Computed values

crystal  space group  system  method  remark  result  expt.
Sc2In3N5  Imm2  -  r²SCAN+rVV10  -  E_f -0.84 eV atom⁻¹  -
K2MnH5  P4/mmm  -  hybrid DFT (HSE06)  not the ground state  maximum spin magnetic moment on a single atom 3.053 Bohr magnetons  -
BaSr2Ga  P4/mmm, No. 123  -  MACE-MPA-0 (machine-learned potential)  -  elastic stiffness c44 10.64 GPa; Poisson's ratio νH in the Hill approximation 0.251; polycrystalline P-wave velocity 3.067 km/s; isotropic aggregate VS 1.768 km/s; elastic Debye temperature θD 166.9 K  -
wurtzite boron phosphide  -  uniaxially strained by +0.8% along [0001]  PET-OMAD-S+D3(BJ) (machine-learned potential)  -  elastic strain energy 1.022 meV per atom; uniaxial stress (+ tensile, − compressive) 3.425 GPa  -
alpha-silver gallium oxide  R-3m, No. 166  -1% equibiaxial strain in (0001)  DD-r²SCANH  -  computed Eg 2.31 eV  unstrained AgGaO2 (3-layer polytype, R-3m): band gap 2.5 eV (powder, diffuse reflectance)
MgCdSe2  P-4m2  -  PBEsol on HSE06 bands+SOC  -  orientation-averaged electron mobility at room temperature 379.7 cm² V⁻¹ s⁻¹; μn (⊥ c, T = 300 K) 384.7 cm² V⁻¹ s⁻¹; c-axis component of the electron mobility tensor at room temperature 369.8 cm² V⁻¹ s⁻¹; μh (300 K, directional average) 27.74 cm² V⁻¹ s⁻¹; μh (⊥ c, 300 K) 30.03 cm² V⁻¹ s⁻¹; c-axis μp at room temperature 23.17 cm² V⁻¹ s⁻¹  -
Mg3BN3 (magnesium boron nitride)  P4/mmm, No. 123  -  hybrid DFT (HSE06)  doubtful  harmonic mean of the directional hole effective masses 0.827 m₀  -
Ba2Ag3In  Cm, No. 8  -  DFT (PBEsol)  -  cell volume per atom 27.6 A^3/atom  -
TaWMo4  Cmmm, No. 65  -2% equibiaxial strain in (010)  DFT (r2SCAN)  -  lowest optical phonon frequency at Γ (imaginary shown as negative) 143.2 cm-1  -
Sr2Ca2Zn2Bi3As  Cm, No. 8  -  HISS  -  me* 0.09 m₀  -
Sc3SeTe2  Immm, No. 71  -  MACE-MPA-0 (machine-learned potential)  -  lowest optical phonon frequency at Γ (imaginary shown as negative) 34.38 cm-1  -
BeSeO4  I-4  -  MACE-MPA-0 (machine-learned potential)  -  elastic stiffness c44 34.57 GPa; Poisson's ratio νH in the Hill approximation 0.165; polycrystalline P-wave velocity 4.837 km/s; isotropic aggregate VS 3.064 km/s; elastic Debye temperature θD 420.1 K  -
KHI2  I4/mcm  -  vdW-DF3-opt1  without LO-TO splitting  maximum zone-center phonon frequency (no LO-TO splitting) 846 cm-1  -
15R-silicon carbide  -  uniaxially strained by -1.6% along [11-20]  hybrid DFT (HSE06)  without LO-TO splitting  maximum zone-center phonon frequency (no LO-TO splitting) 966 cm-1  unstrained SiC (15R, R3m): highest zone-centre phonon 965 cm⁻¹ (Raman)
CuAl7  P4/mmm, No. 123  -  DFT (PBEsol)  -  resistivity ρ at 300 K 4.6 uOhm cm  -
In3AlP3Sb  R3m, No. 160  applied [0001]–[11-20] shear of +3.38%  BEEF-vdW  -  elastic strain energy 2.408 meV per atom; shear stress component 0.825 GPa  -